Crystal & Space group & System & experimental value & Functional & Remark & Result \\
\hline
Ni2In3 & P-3m1 & Sb substituting for Ni, 1 in 12 & - & r2SCAN & - & a-axis lattice constant 4.462 Å; unit cell dimension c 5.344 Å; ⟨d_NN⟩ (dopant site, 11-fold coordination) 2.915 Å; volumetric strain based on volume per atom 4.743 % \\
orthorhombic Ba3GeO & Pnma, no. 62 & - & a = 7.592, b = 10.732, c = 7.559 Å (orthorhombic inverse perovskite, ceramic, 300 K, powder XRD, on the paper's own axes) & r2SCAN & - & a-axis lattice constant 7.644 Å; unit cell dimension b 10.77 Å; unit cell dimension c 7.548 Å; mass per unit volume 5.352 g/cm³; average distance from each atom to its closest neighbor 2.859 Å; minimum distance between any two atoms 2.744 Å \\
θ-Al2Cu & - & sodium-on-aluminum substitution, dopant: Na, 3.12% & - & r2SCAN & - & a-axis lattice constant 6.033 Å; unit cell dimension c 4.806 Å; ⟨d_NN⟩ (dopant site, 15-fold coordination) 3.004 Å; volumetric strain based on volume per atom 1.244 % \\
orthorhombic Pt2Pd5Al & Pbam, no. 55 & - & - & r2SCAN & - & a-axis lattice constant 5.488 Å; unit cell dimension b 10.97 Å; unit cell dimension c 3.925 Å \\
rhombohedral CoPd2Ni4 & R3m, no. 160 & - & - & PBEsol & - & a-axis lattice constant 2.575 Å; unit cell dimension c 43.14 Å; mass per unit volume 10.19 g/cm³; average distance from each atom to its closest neighbor 2.491 Å; minimum distance between any two atoms 2.429 Å \\
cubic Rb2NaHgF6 & Fm-3m, no. 225 & - & - & r2SCAN & doubtful: the cell's symmetry or starting geometry may have kept it from a lower structure & a-axis lattice constant 8.776 Å \\
cubic HfZrNi4 & F-43m, no. 216 & - & - & r2SCAN & - & a-axis lattice constant 6.890 Å \\
Ba2Pd4InSn3 & C222 & Au substituting for Pd (site 2 of 3), 1 in 12 & - & PBEsol & - & a-axis lattice constant 6.671 Å; unit cell dimension b 6.699 Å; unit cell dimension c 10.69 Å; ⟨d_NN⟩ (dopant site, 4-fold coordination) 2.747 Å; volumetric strain based on volume per atom 0.543 % \\
WCo3 & I4/mmm & Ru substituting for Co (site 3 of 3), 1 in 24 & - & PBEsol & - & a-axis lattice constant 3.561 Å; unit cell dimension c 14.29 Å; ⟨d_NN⟩ (dopant site, 12-fold coordination) 2.554 Å; volumetric strain based on volume per atom 1.091 % \\
NbWMoCu & F-43m & Co substituting for Cu, 1 in 8 & - & r2SCAN & - & a-axis lattice constant 6.280 Å; ⟨d_NN⟩ (dopant site, 8-fold coordination) 2.690 Å; volumetric strain based on volume per atom -0.189 % \\
trigonal In3Se2S & P3m1, no. 156 & phosphorus-on-selenium substitution (site 1 of 4), 1 of 12 replaced & - & r2SCAN+D3(BJ) & - & a-axis lattice constant 3.991 Å; unit cell dimension c 24.57 Å; ⟨d_NN⟩ (dopant site, 3-fold coordination) 2.494 Å; volumetric strain based on volume per atom -0.645 % \\
trigonal Ba3Hf2BiO9 & P-3, no. 147 & strontium-on-barium substitution (site 2 of 2), 1 of 9 replaced & - & PBEsol & - & a-axis lattice constant 5.961 Å; unit cell dimension c 7.319 Å; ⟨d_NN⟩ (dopant site, 12-fold coordination) 2.957 Å; volumetric strain based on volume per atom -0.687 % \\
wurtzite ZnO & P63mc, no. 186 & bismuth-on-zinc substitution, 1 of 24 replaced & - & r2SCAN & - & a-axis lattice constant 3.265 Å; unit cell dimension c 5.266 Å; ⟨d_NN⟩ (dopant site, 4-fold coordination) 2.232 Å; volumetric strain based on volume per atom 2.928 % \\
monoclinic ZnMoO4 & P2/c, no. 13 & rhenium-on-zinc substitution, 1 of 4 replaced & - & r2SCAN & - & a-axis lattice constant 4.643 Å; unit cell dimension b 5.679 Å; unit cell dimension c 4.978 Å; ⟨d_NN⟩ (dopant site, 6-fold coordination) 1.996 Å; volumetric strain based on volume per atom 0.410 % \\
rhombohedral SnGe4Se2Te3 & R3m, no. 160 & bismuth-on-selenium substitution (site 1 of 2), 1 of 8 replaced & - & r2SCAN & - & a-axis lattice constant 4.131 Å; unit cell dimension c 55.38 Å; ⟨d_NN⟩ (dopant site, 6-fold coordination) 2.981 Å; volumetric strain based on volume per atom 0.408 % \\
hexagonal LaFe3Ge2 & P63/mmc, no. 194 & - & - & r2SCAN & - & a-axis lattice constant 4.062 Å; unit cell dimension c 14.52 Å \\
orthorhombic GaAlP2 & Pmm2, no. 25 & - & - & r2SCAN & - & a-axis lattice constant 3.865 Å; unit cell dimension b 11.60 Å; unit cell dimension c 5.463 Å \\
B2 PdCu & - & chromium-on-copper substitution, 1 of 16 replaced & - & r2SCAN & - & a-axis lattice constant 2.985 Å; ⟨d_NN⟩ (dopant site, 8-fold coordination) 2.587 Å; volumetric strain based on volume per atom 0.519 % \\
monoclinic YLuO3 & Cm, no. 8 & barium-on-lutetium substitution (site 2 of 3), 1 of 6 replaced & - & HSE06 & - & a-axis lattice constant 13.93 Å; unit cell dimension b 3.549 Å; unit cell dimension c 8.667 Å; ⟨d_NN⟩ (dopant site, 6-fold coordination) 2.578 Å; volumetric strain based on volume per atom 4.910 % \\
tetragonal Mg2CuAl & P4mm, no. 99 & - & - & r2SCAN & - & a-axis lattice constant 2.999 Å; unit cell dimension c 7.651 Å \\
tetragonal TiTaSn & I4/mmm, no. 139 & - & - & r2SCAN & - & a-axis lattice constant 3.985 Å; unit cell dimension c 14.72 Å; mass per unit volume 9.877 g/cm³; average distance from each atom to its closest neighbor 2.813 Å; minimum distance between any two atoms 2.810 Å \\
W2B & I4/mcm & Zn substituting for W, 1 in 16 & - & r2SCAN & - & a-axis lattice constant 5.563 Å; unit cell dimension c 4.730 Å; ⟨d_NN⟩ (dopant site, 15-fold coordination) 2.765 Å; volumetric strain based on volume per atom -0.551 % \\
orthorhombic In3NP2 & Imm2, no. 44 & - & - & r2SCAN & - & a-axis lattice constant 3.954 Å; unit cell dimension b 11.96 Å; unit cell dimension c 5.557 Å; mass per unit volume 5.316 g/cm³; average distance from each atom to its closest neighbor 2.306 Å; minimum distance between any two atoms 2.174 Å \\
tetragonal Ca5Mg4Y & P4/mmm, no. 123 & - & - & r2SCAN & - & a-axis lattice constant 3.909 Å; unit cell dimension c 21.41 Å; mass per unit volume 1.962 g/cm³; average distance from each atom to its closest neighbor 3.458 Å; minimum distance between any two atoms 3.411 Å \\
monoclinic Ga3Al2P2As3 & Cm, no. 8 & silicon-on-phosphorus substitution (site 1 of 2), 1 of 6 replaced & - & r2SCAN & - & a-axis lattice constant 13.13 Å; unit cell dimension b 3.958 Å; unit cell dimension c 9.687 Å; ⟨d_NN⟩ (dopant site, 4-fold coordination) 2.394 Å; volumetric strain based on volume per atom 0.705 % \\
hcp Al & - & substitutional niobium dopant, dopant: Nb, 3.12% & - & r2SCAN & - & a-axis lattice constant 2.818 Å; unit cell dimension c 4.642 Å; ⟨d_NN⟩ (dopant site, 12-fold coordination) 2.822 Å; volumetric strain based on volume per atom -0.064 % \\
monoclinic BiSeI & P21/m, no. 11 & - & BiSeI (Pnma): density 7.16 g/cm³ (298 K, X-ray) & HSE06+D3 & - & a-axis lattice constant 6.931 Å; unit cell dimension b 4.231 Å; unit cell dimension c 7.532 Å; mass per unit volume 6.245 g/cm³; average distance from each atom to its closest neighbor 2.931 Å; conventional unit-cell parameter β 92.73 ° \\
orthorhombic AuAg3 & Pnma, no. 62 & - & - & r2SCAN & - & a-axis lattice constant 4.993 Å; unit cell dimension b 9.518 Å; unit cell dimension c 5.839 Å \\
tetragonal TiPd2 & I4/mmm, no. 139 & copper-on-titanium substitution, 1 of 9 replaced & - & r2SCAN & - & a-axis lattice constant 3.213 Å; unit cell dimension c 8.760 Å; ⟨d_NN⟩ (dopant site, 14-fold coordination) 2.861 Å; volumetric strain based on volume per atom -1.012 % \\
orthorhombic CaMg5Ga2 & Immm, no. 71 & silicon-on-gallium substitution, 1 of 6 replaced & - & r2SCAN & doubtful: the k-mesh, or the interpolation on it, may be too coarse & a-axis lattice constant 4.311 Å; unit cell dimension b 8.235 Å; unit cell dimension c 10.30 Å \\
orthorhombic U2PdS4 & Fdd2, no. 43 & copper-on-palladium substitution, 1 of 4 replaced & - & PBEsol & - & a-axis lattice constant 10.39 Å; unit cell dimension b 13.01 Å; unit cell dimension c 8.054 Å; ⟨d_NN⟩ (dopant site, 4-fold coordination) 2.328 Å; volumetric strain based on volume per atom 0.043 % \\
orthorhombic Ga5Al3AsSb7 & Pmm2, no. 25 & cadmium-on-aluminum substitution (site 2 of 3), 1 of 6 replaced & - & r2SCAN & - & a-axis lattice constant 4.325 Å; unit cell dimension b 8.699 Å; unit cell dimension c 12.11 Å; ⟨d_NN⟩ (dopant site, 4-fold coordination) 2.741 Å; volumetric strain based on volume per atom 0.763 % \\